Calculated properties

DFT-HSE06 run on In3AlAs4 in R3m, +0.8% uniaxial strain along [11-20] finished: average volume per atom = 27.1 Å^3/atom
PET-OMAD-S (machine-learned potential) run on Ti₄Bi₂O₁₁ in #12, +1% [010] uniaxial strain finished: average volume per atom = 12.1 Å^3/atom [measured: unstrained Ti4Bi2O11 (C2/m): volume 12.24 Å³/atom (diffraction)]
DFT-r2SCAN run on LaK₂RbBr₆ in #146 finished: average volume per atom = 41.8 Å^3/atom
SOGGA run on ZnBeLi₂Sb₂ in #115 finished: average volume per atom = 19.1 Å^3/atom
r²SCAN+D3(BJ) run on ordered In₀.₂₅Ga₀.₇₅Te₀.₅Se₀.₅ in #160, ε_biax = +0.5% in the (0001) plane finished: average volume per atom = 28.7 Å^3/atom
DFT (LDA) run on ordered InI₀.₅Cl₀.₅Br₂ in #1 finished: average volume per atom = 30.6 Å^3/atom
DFT-r2SCAN run on LiAuNb in #67, P = 3 GPa finished: average volume per atom = 16.1 Å^3/atom
DFT (LDA) run on Ag₂CuSbTe₄ in #65 finished: average volume per atom = 23.9 Å^3/atom
DFT-r2SCAN run on AlAsO₄ in #216 finished: average volume per atom = 19.9 Å^3/atom [measured: AlAsO4 (P3121): volume 13.61 Å³/atom (173 K, diffraction)]
DFT-HSE06 run on anti-ThCr2Si2-type BiEr₂O₂ finished: average volume per atom = 19.8 Å^3/atom
HISS run on AlPtV in #216 finished: average volume per atom = 16.4 Å^3/atom
DFT-PBEsol run on Sn₈RhRu₃ in #89, ε_biax = +1% in the (100) plane finished: average volume per atom = 19.5 Å^3/atom
DFT-PBEsol run on WFr₂OCl₅ in #107, ε_biax = +1% in the (001) plane finished: average volume per atom = 30.4 Å^3/atom
DFT (LDA) run on 3C-SiC in #216 finished: average volume per atom = 10.3 Å^3/atom [measured: volume 10.35 Å³/atom (diffraction)]
MACE-MPA-0 (machine-learned potential) run on Fe₃LiNa₂O₆ in #12 finished: average volume per atom = 10.8 Å^3/atom
SevenNet-l3i5 (machine-learned potential) run on CuBa₂O₂F in #166, ε_biax = +2% in the (0001) plane finished: average volume per atom = 22.8 Å^3/atom